DFT results

Compound & Space group & System & Method & Remark & Highest-frequency Γ mode without LO–TO splitting [cm^-1] & experiment \\
\hline
ordered Ga₀.₅Al₀.₅Sb & P3m1 & - & DFT-r2SCAN & without LO-TO splitting & 320 & - \\
zinc-blende GaSb & F-43m & - & DFT-r2SCAN & without LO-TO splitting & 223 & highest zone-centre phonon = 225.6 cm⁻¹ (zinc blende, Raman scattering) \\
ScAuSSe & R3m & - & SevenNet-l3i5 (machine-learned potential) & doubtful: it relaxed to a cell whose proportions differ from the given one's by over 8%; without LO-TO splitting & 250 & - \\
tetragonal TiBaO₃ & P4mm & - & DFT-PBEsol & without LO-TO splitting & 524 & highest zone-centre phonon = 519 cm⁻¹ (polycrystal, Raman) \\
ordered Ge₀.₁₂₅Si₀.₈₇₅ & P4̄3m & +2% [111] uniaxial strain, lateral dimensions fixed & DFT-PBE & without LO-TO splitting & 483 & - \\
ordered W₀.₅Mo₀.₅S₀.₅Te₁.₅ & P3m1 & - & rVV10 & without LO-TO splitting & 360 & - \\
wurtzite AlAs & P63mc & +0.75% uniaxial strain along [1-100] & DFT (LDA) & without LO-TO splitting & 362 & unstrained AlAs (zinc blende, F-43m): highest zone-centre phonon = 363 cm⁻¹ (Raman) \\
GaCu₂ScO₄ & P3̄m1 & - & DFT-r2SCAN & without LO-TO splitting & 753 & - \\